First-principles data

## Hf2Ge (I4/mcm)
DFT-LDA results
volume: 18.3 Å³/atom

## BaCaBiSbO6 (R3)
r2SCAN meta-GGA results
volume: 15.0 Å³/atom

## CsRbLi4BiSb (Pmm2), at 2 GPa
r2SCAN meta-GGA results
volume: 28.7 Å³/atom

## Rb2AsOF5 (I4mm)
vdW-DF2 results
volume: 18.2 Å³/atom

## lead sulfide (PbS) (P21/m), under 6 GPa pressure
DFT (PBEsol) results
volume: 24.6 Å³/atom
measured: PbS (Fm-3m) at ambient pressure: volume = 26.06 Å³/atom (250 K, diffraction)

## RuCoMo4Nb6 (I4/mmm)
PET-OMat-S (machine-learned potential) results
volume: 16.5 Å³/atom

## Ag3LiKNBr2 (R3m)
r2SCAN meta-GGA results
volume: 21.9 Å³/atom

## HgAu2GeS2Te2 (C2)
LC-ωPBE results
volume: 28.6 Å³/atom

## SnAuAg (I4mm)
HISS results
volume: 19.9 Å³/atom

## SrGa4 (I4/mmm)
HSE06 hybrid DFT results
volume: 21.4 Å³/atom
measured: volume = 21.22 Å³/atom (120 K, diffraction)

## GaAu2MgBa (I-4m2)
HSE06 hybrid DFT results
volume: 24.3 Å³/atom

## SnLa4Se2S (I4/mmm)
PET-OMat-S (machine-learned potential) results
volume: 29.6 Å³/atom